DFT results

Compound & Space group & System & Theory & Result & measured \\
\hline
CoCuZn4Hg4 & Cmm2 & uniaxial [100] strain of -1.2% & SevenNet-0 (machine-learned potential) & ΔE vs. the undeformed cell 0.520 meV per atom; applied uniaxial stress (σ > 0 for tension) -0.690 GPa & - \\
AgMg & R-3m & - & GGA-PBE & formation enthalpy -0.1 eV/atom & AgMg (β-brass type): formation enthalpy -36.9 kJ/mol (273 K) \\
titanium orthosilicate & Cmmm & biaxially strained by +1.5% in the (001) plane & rigid-ion Morse (force field) & lowest ω_opt(Γ) (< 0 if imaginary) 102.2 cm⁻¹ & - \\
ordered In0.5Ga0.5S0.5Se0.5 & P-6m2 & biaxially strained by +0.75% in the (0001) plane & PET-OMAD-S+D3(BJ) (machine-learned potential) & lowest ω_opt(Γ) (< 0 if imaginary) 24.49 cm⁻¹ & - \\
tungsten trisulphide & P6/mmm & - & PET-OMAD-S (machine-learned potential) & Hill shear modulus 38.18 GPa; Hill Young's modulus EH 98.11 GPa; stiffness matrix element C11 151.4 GPa; stiffness matrix element C12 37.54 GPa; stiffness matrix element C13 25.33 GPa; stiffness matrix element C33 209.4 GPa & - \\
YScIn2N4 & R3m & - & DFT-LDA & computed band gap 1.0 eV & - \\
Li2BiNbO6 & R3 & - & GW (G₀W₀@PBE) & computed Eg^dir 2.555 eV & - \\
defect chalcopyrite cadmium thioaluminate & - & P = 2 GPa & GGA-PBEsol & average volume per atom 21 Å3/atom & CdAl2S4 (I-4) at ambient pressure: volume 22.82 Å³/atom (diffraction) \\
InAl2P3 & I-4m2 & - & PET-MAD-S 1.6+D3(BJ) (machine-learned potential) & stiffness matrix element C44 53.55 GPa & - \\
Hf3Co3GeSi2 & P-6 & - & GGA-PBEsol & N(E) within ~0.2 eV of EF 0.667 states/eV per atom; near-EF spin polarization 0.33 %; maximum spin magnetic moment on a single atom 0.058 μ_B & - \\
LiRh & P-6m2 & - & DFT-LDA & average volume per atom 13 Å3/atom & - \\
ordered Mg0.5Zn0.5Cl2 & Cmmm & - & PBE+D3 & average volume per atom 22 Å3/atom & - \\